SevenNet-l3i5 (machine-learned potential) gives a neutral vacancy on the O sublattice (VO) in 2H delafossite GaCuO$_{2}$ (32-atom supercell, referenced to the pure elements) a formation energy E$_{f}$ of 4.63 eV. PBE+D3(BJ) gives a sheet of BiSb3Se2Te4 (space group Cm) (2 layers) an ionization potential (IP) of 4.79 eV. PET-OMAD-S (machine-learned potential) predicts that B substituting for C in hexagonal WC (space group P-6m2) (under -3% of biaxial strain in the (0001) plane, 1 in 18) has a ΔE$_{sub}$ of 0.30 eV. RPBE gives the (0001) hexagonal-diamond Ge surface (space group #194) (d$_{slab}$ = 16.7 Å, hydrogen termination) a surface energy referenced to the bulk and molecular H$_{2}$ of 0.289 J/m^2. GGA-PBEsol predicts that the (010) monoclinic TiIrSi$_{2}$ surface (space group #11) (t$_{film}$ = 6.0 Å) has a mean distance to the closest neighbouring atom of 2.408 Å, a vertical distance between the film's topmost and bottommost nuclei of 4.331 Å and a separation of the closest pair of atoms of 2.264 Å. GGA-PBE predicts that a neutral P vacancy (next to 4 Nb and 2 Ta) in TaNbP2 (space group Imm2) (36-atom cell, from the pure elements) (remark: doubtful) has a formation energy E$_{f}$ of 4.09 eV. HSE06+D3(BJ) gives a Ge dopant on an Al site (GeAl) in trigonal AlSb (space group #156) (substituted fraction x = 1/18) (remark: doubtful: the step to a band edge, which was taken from another method's bands, may not hold here) a calculated largest E$_{g}$ near the Fermi energy of 0.323 eV and a calculated HOMO-LUMO gap of 0.000 eV. Experiment gives undoped AlSb (F-43m) a band gap of 1.63 eV (300 K, bulk). r2SCAN+D3(BJ)-ATM gives a neutral vacancy on the C sublattice (VC) in wurtzite GeC (48-atom cell, Ge-rich growth conditions) (remark: doubtful: it includes the strain energy of another functional's geometry) a formation energy E$_{f}$ of 4.03 eV. GGA-PBE predicts that triclinic SnSi$_{2}$GeO$_{8}$ (space group #2) has an average electron effective mass of 0.30 m_0. r²SCAN predicts that the (001) face of open-framework Si (Si24) (d$_{slab}$ = 12.7 Å, hydrogen termination) has a surface energy referenced to the bulk and molecular H$_{2}$ of 0.086 J/m^2. PBE+D3 predicts that a 2D sheet of orthorhombic GaTeCl (space group #58) (1 monolayer) has an electron affinity χ of 4.16 eV. GGA-PBEsol predicts that Se substituting for I in AgI (space group I4/mmm) (under -0.8% of biaxial strain in the (001) plane, 1 in 16) has a ΔE$_{sub}$ of 0.98 eV. GGA-PBE gives the (100) tetragonal Sc$_{2}$Se$_{2}$Te surface (space group #119) (t$_{film}$ = 8.2 Å) an ionization potential (IP) of 5.37 eV. r²SCAN gives orthorhombic MoAl$_{2}$ (space group #65) an average DOS within approximately ±0.2 eV of the Fermi level of 0.684 states/eV per atom. PW91 gives a Ge dopant on a Si site (GeSi) in Mn5Si3-type Ti$_{5}$Si$_{3}$ (doped with 16.7% germanium) an average DOS within approximately ±0.4 eV of the Fermi level of 0.724 states/eV per atom. r2SCAN+D3(BJ) gives monoclinic Sn$_{2}$SSe$_{3}$ (space group #7) an E$_{f}$ of -0.47 eV/atom. optB88-vdW gives trigonal CdSnSb$_{2}$ (space group #156) an elastic stiffness coefficient c$_{13}$ of 18.25 GPa, an elastic stiffness coefficient c$_{33}$ of 59.62 GPa, an elastic stiffness coefficient c$_{44}$ of 9.36 GPa, a Poisson's ratio (Voigt–Reuss–Hill average) of 0.356, a polycrystalline P-wave velocity of 3.016 km/s and an aggregate shear-wave velocity V$_{S}$ of 1.424 km/s. HSE06@PBE gives monoclinic WMoSe$_{4}$ (space group #8) a calculated E$_{g}$ (direct) of 1.741 eV. In the lab, WMoSe4 (alloy, P63/mmc) shows a smallest direct gap of 1.56 eV (optical absorption at room temperature). PBE0@PBE gives the (010) surface of NaNO2 (space group Imm2) (8.1 Å film) a calculated E$_{g}$ (direct) of 4.570 eV. Experimentally, bulk NaNO2 (Imm2) has an optical gap of 3.14 eV (293 K). GGA-PBEsol gives monoclinic PbSi$_{5}$GeC$_{5}$ (space group #8) an E$_{f}$ of 0.38 eV/atom. GGA-PBEsol gives the (110) tetragonal Mo$_{2}$Cr surface (space group #139) (t$_{film}$ = 8.7 Å) (remark: doubtful) a surface formation energy of 3.22 J/m^2. LDA predicts that a 2D sheet of orthorhombic CrSBr (space group #59) (1 monolayer) has an ionization potential (IP) of 5.99 eV. LDA (VWN) gives cubic Sc$_{2}$AgAl (space group #225) (remark: doubtful) an average DOS within approximately ±0.4 eV of the Fermi level of 0.862 states/eV per atom. MACE-MPA-0+D3(BJ) (machine-learned potential) gives the (010) monoclinic CdZnO$_{2}$ surface (space group #8) (t$_{film}$ = 8.5 Å) a surface formation energy of 0.99 J/m^2.